## BaPtO3 (space group Cmcm)
HSE results
theoretical Eg^dir: 2.526 eV

## delafossite CuInO2 (space group R-3m), +3.38% shear strain between [0001] and [11-20]
HSE results
theoretical Eg^dir: 2.644 eV
strain energy per atom: 0.943 meV atom⁻¹
shear stress: 0.654 GPa

## C9H5N (space group P-1), -1.5% biaxial strain in the (001) plane
r2SCANh results
theoretical Eg^dir: 3.717 eV

## Cs3KAg2Sb2 (space group Pm)
DD-r2SCANH results
theoretical Eg^dir: 2.096 eV

## LaMg2O6Sb (space group R3, No. 146)
LAK results
theoretical Eg^dir: 4.250 eV

## BrClFH3Pb (space group Pnma, No. 62)
r2SCAN+rVV10 results
theoretical Eg^dir: 2.950 eV

## hafnium diselenide (HfSe2) (space group R-3m, No. 166)
rev-vdW-DF2 results
theoretical Eg^dir: 1.359 eV
measured: HfSe2 (1T, P-3m1): smallest direct gap 2.02 eV (reflectivity)

## CBrN (space group R3m), on the lattice of CIN
HSE06+D3 results
theoretical Eg^dir: 6.941 eV
G_Hill: 2.08 GPa
Young's modulus E in the Hill approximation: 4.84 GPa
second-order elastic constant C11: 2.42 GPa
second-order elastic constant C12: 0.30 GPa
second-order elastic constant C13: -0.76 GPa

## AsHgSbSr2 (space group Cmc2_1, No. 36)
GW (G₀W₀@r2SCAN) results
theoretical Eg^dir: 0.435 eV

## CuNbO3 (space group C2/m, No. 12)
HSE results
theoretical Eg^dir: 2.266 eV
measured: smallest direct gap 2.09 eV (powder, diffuse reflectance)

## ordered Cs0.5Na0.5Br (space group P4/nmm, No. 129), (001) in-plane biaxial strain of +1.5%, no out-of-plane cell relaxation
N12-SX results
theoretical Eg^dir: 5.123 eV

## MgO3Sn2 (space group C2/m, No. 12), (001) in-plane biaxial strain of -3%, no out-of-plane cell relaxation
DSH results
theoretical Eg^dir: 2.811 eV

## Y3Cu3SeS5 (space group P31m)
HISS results
theoretical Eg^dir: 3.405 eV
harmonic average of the effective mass of holes over crystal directions: 0.493 mₑ

## AlMgScTe4 (space group I-4, No. 82), uniaxial strain ∥ [110]: +1%
TASK results
theoretical Eg^dir: 2.662 eV

## BaCuLaS2Se (space group Cmcm, No. 63), -1.5% isotropic strain within the (100) plane
HSE results
theoretical Eg^dir: 2.381 eV

## S6Sn2Zr (space group P-31m, No. 162)
HSE results
theoretical Eg^dir: 1.671 eV